DFT results

Q: What does PET-OMAD-S (machine-learned potential) give for TaCu [R-3m]?
A: The C44 is 66.39 GPa, the polycrystalline Poisson's ratio ν (Hill average) is 0.406, the longitudinal wave velocity of the polycrystalline aggregate is 4.143 km s⁻¹, the polycrystalline shear wave velocity is 1.647 km s⁻¹ and the ΘD (elastic) is 225.2 K.

Q: What does PET-OMat-S (machine-learned potential) give for PdPt2Co2Fe5 [No. 123]?
A: The C44 is 104.6 GPa, the polycrystalline Poisson's ratio ν (Hill average) is 0.310, the longitudinal wave velocity of the polycrystalline aggregate is 4.985 km s⁻¹, the polycrystalline shear wave velocity is 2.614 km s⁻¹ and the ΘD (elastic) is 370.6 K.

Q: What does MACE-MPA-0 (machine-learned potential) give for Lu2SbBi [No. 166]?
A: The C44 is 45.76 GPa, the polycrystalline Poisson's ratio ν (Hill average) is 0.264, the longitudinal wave velocity of the polycrystalline aggregate is 3.234 km s⁻¹, the polycrystalline shear wave velocity is 1.831 km s⁻¹ and the ΘD (elastic) is 197.3 K.

Q: What does DFT-LDA give for B2NP [No. 187]?
A: The C44 is 13.03 GPa and the polycrystalline Poisson's ratio ν (Hill average) is 0.281.

Q: What does AM05 give for CoVSi [No. 216]?
A: The C44 is 109.3 GPa.

Task: estimate the MACE-MPA-0 (machine-learned potential) result for InSc2AlN4 [P-4m2].
Answer: C44 56.69 GPa, polycrystalline Poisson's ratio ν (Hill average) 0.348, longitudinal wave velocity of the polycrystalline aggregate 6.790 km s⁻¹, polycrystalline shear wave velocity 3.279 km s⁻¹ and ΘD (elastic) 457.5 K

Q: What does MACE-MPA-0 (machine-learned potential) give for Ni2Pt3Co2Fe [No. 99]?
A: The C44 is 118.6 GPa.

Q: What does PET-OMAD-S (machine-learned potential) give for GaLuYN3 [No. 156]?
A: The C44 is 65.63 GPa, the polycrystalline Poisson's ratio ν (Hill average) is 0.368, the longitudinal wave velocity of the polycrystalline aggregate is 5.389 km s⁻¹, the polycrystalline shear wave velocity is 2.466 km s⁻¹ and the ΘD (elastic) is 360.0 K.

Q: What does MACE-MPA-0 (machine-learned potential) give for Nb3Ta3C2P4 [No. 164]?
A: The C44 is 68.37 GPa, the polycrystalline Poisson's ratio ν (Hill average) is 0.326, the longitudinal wave velocity of the polycrystalline aggregate is 5.253 km s⁻¹, the polycrystalline shear wave velocity is 2.670 km s⁻¹ and the ΘD (elastic) is 368.2 K.

Task: estimate the PET-OMat-S (machine-learned potential) result for Ga5SbAs4 [No. 160].
Answer: C44 32.08 GPa, polycrystalline Poisson's ratio ν (Hill average) 0.236, calculated Vickers hardness (empirical relation) 5.365 GPa, longitudinal wave velocity of the polycrystalline aggregate 4.487 km s⁻¹, polycrystalline shear wave velocity 2.638 km s⁻¹ and ΘD (elastic) 297.5 K

Task: estimate the PET-OMAD-S (machine-learned potential) result for NbAg2KS4 [No. 121] (remark: doubtful: it relaxed to a cell whose proportions differ from the given one's by over 8%).
Answer: C44 7.79 GPa, polycrystalline Poisson's ratio ν (Hill average) 0.397, longitudinal wave velocity of the polycrystalline aggregate 3.369 km s⁻¹, polycrystalline shear wave velocity 1.395 km s⁻¹ and ΘD (elastic) 163.2 K

Q: What does PET-OMAD-S (machine-learned potential) give for Zn3CdS4 [No. 156]?
A: The C44 is 22.95 GPa, the polycrystalline Poisson's ratio ν (Hill average) is 0.327, the longitudinal wave velocity of the polycrystalline aggregate is 4.914 km s⁻¹, the polycrystalline shear wave velocity is 2.490 km s⁻¹ and the ΘD (elastic) is 303.5 K.

Q: What does MACE-MPA-0 (machine-learned potential) give for RuLaSr2O6 [No. 148]?
A: The C44 is 30.24 GPa, the polycrystalline Poisson's ratio ν (Hill average) is 0.361, the longitudinal wave velocity of the polycrystalline aggregate is 5.373 km s⁻¹, the polycrystalline shear wave velocity is 2.505 km s⁻¹ and the ΘD (elastic) is 339.7 K.

Task: estimate the DFT (PBEsol) result for CuS [P42/mmc].
Answer: C44 -5.08 GPa

Q: What does PET-MAD-S 1.6 (machine-learned potential) give for KAlF4 (potassium tetrafluoroaluminate) [No. 119]?
A: The C44 is 8.93 GPa, the polycrystalline Poisson's ratio ν (Hill average) is 0.317, the longitudinal wave velocity of the polycrystalline aggregate is 4.010 km s⁻¹, the polycrystalline shear wave velocity is 2.075 km s⁻¹ and the ΘD (elastic) is 278.8 K.

Q: What does DFT (PBEsol) give for VB (vanadium monoboride) [No. 225]?
A: The C44 is 104.9 GPa, the polycrystalline Poisson's ratio ν (Hill average) is 0.246, the longitudinal wave velocity of the polycrystalline aggregate is 9.180 km s⁻¹, the polycrystalline shear wave velocity is 5.326 km s⁻¹ and the ΘD (elastic) is 828.6 K.

Q: What does PET-OMAD-S (machine-learned potential) give for WPbS4 [No. 88]?
A: The C44 is 11.72 GPa, the polycrystalline Poisson's ratio ν (Hill average) is 0.364, the longitudinal wave velocity of the polycrystalline aggregate is 3.136 km s⁻¹, the polycrystalline shear wave velocity is 1.448 km s⁻¹ and the ΘD (elastic) is 167.2 K.

Task: estimate the PET-OMat-S (machine-learned potential) result for In8N5P3 [No. 156].
Answer: C44 31.94 GPa, polycrystalline Poisson's ratio ν (Hill average) 0.313, calculated Vickers hardness (empirical relation) 5.432 GPa, longitudinal wave velocity of the polycrystalline aggregate 4.801 km s⁻¹, polycrystalline shear wave velocity 2.504 km s⁻¹ and ΘD (elastic) 309.6 K

Q: What does MACE-MPA-0 (machine-learned potential) give for TaTi2W4Al [P4/mmm]?
A: The C44 is 64.45 GPa, the polycrystalline Poisson's ratio ν (Hill average) is 0.388, the longitudinal wave velocity of the polycrystalline aggregate is 4.271 km s⁻¹, the polycrystalline shear wave velocity is 1.825 km s⁻¹ and the ΘD (elastic) is 243.5 K.

Task: estimate the MACE-MPA-0 (machine-learned potential) result for TiIrCo2 [P4/mmm].
Answer: C44 143.0 GPa, polycrystalline Poisson's ratio ν (Hill average) 0.292, longitudinal wave velocity of the polycrystalline aggregate 5.406 km s⁻¹, polycrystalline shear wave velocity 2.929 km s⁻¹ and ΘD (elastic) 416.8 K

Task: estimate the DFT (PBE) result for ZnMgS2 [No. 123].
Answer: C44 51.96 GPa, polycrystalline Poisson's ratio ν (Hill average) 0.248, longitudinal wave velocity of the polycrystalline aggregate 6.232 km s⁻¹, polycrystalline shear wave velocity 3.608 km s⁻¹ and ΘD (elastic) 461.3 K

Q: What does rev-vdW-DF2 give for fluorite-type Al2Cu [Fm-3m]?
A: The C44 is 61.17 GPa, the polycrystalline Poisson's ratio ν (Hill average) is 0.257, the longitudinal wave velocity of the polycrystalline aggregate is 6.415 km s⁻¹, the polycrystalline shear wave velocity is 3.670 km s⁻¹ and the ΘD (elastic) is 480.4 K.
When Al2Cu (I4/mcm) is measured, the Poisson's ratio is 0.34 and the Debye temperature is 402 K (single crystal, from elastic constants, pulse-echo-overlap elastic constants at 4.2 K).

Q: What does MACE-MPA-0 (machine-learned potential) give for TaNb3C3Si [No. 156]?
A: The C44 is 158.9 GPa, the polycrystalline Poisson's ratio ν (Hill average) is 0.292, the longitudinal wave velocity of the polycrystalline aggregate is 7.011 km s⁻¹, the polycrystalline shear wave velocity is 3.800 km s⁻¹ and the ΘD (elastic) is 542.7 K.

Task: estimate the r2SCAN meta-GGA result for rock salt indium arsenide.
Answer: C44 22.59 GPa, polycrystalline Poisson's ratio ν (Hill average) 0.304, longitudinal wave velocity of the polycrystalline aggregate 4.103 km s⁻¹, polycrystalline shear wave velocity 2.177 km s⁻¹ and ΘD (elastic) 254.8 K
When InAs (F-43m) is measured, the Poisson's ratio is 0.3, the longitudinal speed of sound is 4.28 km/s, the transverse speed of sound is 2.35 km/s and the Debye temperature is 249 K (bulk value).